With hybrid DFT (HSE06), we obtain for In<sub>6</sub>Bi<sub>2</sub>SbTe<sub>2</sub>Se (space group Cm, No. 8) a computed electronic band gap of 0.00 eV. Calculations on Mn<sub>2</sub>CoZn intermetallic (space group P4mm, No. 99) (at 10 GPa) with hybrid DFT (HSE06) yield a computed electronic band gap of 0.00 eV. With DFT (r2SCAN), we obtain for KSnAlF6 (space group P1) (remark: doubtful: this method may have relaxed the cell to another structure than the given one) a computed electronic band gap of 5.24 eV. Calculations on CaZnP (calcium zinc phosphide) (space group C2/m, No. 12) (+3% uniaxial strain along [010]) with GW (G0W0@r2SCAN) yield a computed electronic band gap of 1.12 eV. With DFT (r2SCAN), we obtain for B2 PdAl (space group Pm-3m, No. 221) (+1.12% shear strain between [110] and [001]) a computed electronic band gap of 0.00 eV. With HISS, we obtain for Al<sub>3</sub>InPAsSb<sub>2</sub> (space group Amm2, No. 38) a computed electronic band gap of 1.43 eV. With hybrid DFT (HSE06), we obtain for KLiCu2Br4 (space group I222) (+1% uniaxial strain along [010], other dimensions held) a computed electronic band gap of 3.47 eV. With hybrid DFT (HSE06), we obtain for Mg2STe (space group P3m1) a computed electronic band gap of 2.30 eV. With WC, we obtain for LaMnGa intermetallic (space group P4/nmm, No. 129) (remark: not the ground state) a computed electronic band gap of 0.00 eV. Calculations on GaAl<sub>3</sub>As<sub>2</sub>Sb<sub>2</sub> (space group P-4m2, No. 115) with hybrid DFT (HSE06) yield a computed electronic band gap of 1.52 eV. With DFT (PBEsol), we obtain for Ga4Al3PAs6 (space group R3m) (+3% uniaxial strain along [0001]) a computed electronic band gap of 0.70 eV. When unstrained YTaO4 (C2/c) is measured, the band gap is 5.0 eV (transmittance). With hybrid DFT (HSE06), we obtain for M-yttrium orthotantalate (+3% uniaxial strain along [100], other dimensions held) a computed electronic band gap of 5.81 eV. With DFT (PBEsol), we obtain for Rb<sub>2</sub>SeCl<sub>4</sub>IBr (space group I4mm, No. 107) a computed electronic band gap of 1.68 eV. Calculations on Na2GeBr2Cl2 (space group Cmmm) (+2% uniaxial strain along [010]) with HLE16 yield a computed electronic band gap of 3.67 eV. Calculations on KSnS<sub>3</sub> (potassium tin sulfide) (space group P-1, No. 2) (-3% biaxial strain in the (001) plane) with RS-DDH yield a computed electronic band gap of 2.79 eV. In experiments on BaSnO3 (perovskite, Pm-3m), the band gap is 3.1 eV. With DFT (PBEsol), we obtain for barium metastannate (space group Pnma, No. 62) a computed electronic band gap of 2.32 eV. Calculations on In<sub>3</sub>Ga<sub>2</sub>P<sub>4</sub>Sb (space group R3m, No. 160) (+1.6% biaxial strain in the (0001) plane, other dimensions held) with hybrid DFT (HSE06) yield a computed electronic band gap of 0.00 eV. Calculations on HfTi<sub>2</sub>Pt<sub>4</sub>Bi<sub>4</sub> intermetallic (space group I-42m, No. 121) (on the lattice of HfTi2Pt4Sb4) with PBE0-1/3+SOC yield a computed electronic band gap of 2.01 eV. With DD-RSH-CAM, we obtain for Cs2NaGaH6 (space group Fm-3m) (on the lattice of Cs2NaInH6) a computed electronic band gap of 2.95 eV. Calculations on V<sub>2</sub>Mo intermetallic (space group Fmmm, No. 69) with SOGGA yield a computed electronic band gap of 0.00 eV. Calculations on Li<sub>2</sub>PdO<sub>2</sub> (lithium palladium oxide) (space group Immm, No. 71) with hybrid DFT (HSE06) yield a computed electronic band gap of 3.19 eV. With HISS, we obtain for MgV<sub>2</sub>S<sub>4</sub> (magnesium vanadium sulfide) (space group C2/m, No. 12) (on the lattice of MgV2Se4) a computed electronic band gap of 1.79 eV. With M06-HF, we obtain for Al<sub>5</sub>P<sub>3</sub>As<sub>2</sub> (space group Imm2, No. 44) a computed electronic band gap of 5.90 eV. With DFT (r2SCAN), we obtain for scheelite-type hafnium germanate (+1.2% uniaxial strain along [100]) a computed electronic band gap of 4.90 eV.